Calculated properties

With DFT-PBEsol, we obtain for selenium (Se) [P3₁21, #152] a single-crystal elastic constant C13 of 28.63 GPa, a single-crystal elastic constant C33 of 103.4 GPa, a single-crystal elastic constant C44 of 38.30 GPa, an isotropic Poisson ratio (VRH) of 0.224, a transverse elastic wave velocity in the polycrystal of 1.897 km/s and a Debye temperature from elastic wave velocities of 216.6 K. Experimentally, Se (P3121) has a C13 of 20.2 GPa (at room temperature, on a single crystal), a C33 of 74.1 GPa (hexagonal, single crystal, 300 K), a C44 of 14.9 GPa (hexagonal, single crystal, 300 K), a Poisson's ratio of 0.27 (trigonal, isotropic value calculated from elastic data) and a Debye temperature of 152.5 K (compiled low-temperature limit). Experimentally, Se (amorphous) has a transverse speed of sound of 0.96 km/s (290 K). With DFT-PBEsol, we obtain for HgCd4S5 [R3m] a single-crystal elastic constant C13 of 44.57 GPa, a single-crystal elastic constant C33 of 94.72 GPa, a single-crystal elastic constant C44 of 14.74 GPa, an isotropic Poisson ratio (VRH) of 0.372, a longitudinal wave speed c_L in a polycrystal of 3.950 km/s and a transverse elastic wave velocity in the polycrystal of 1.781 km/s.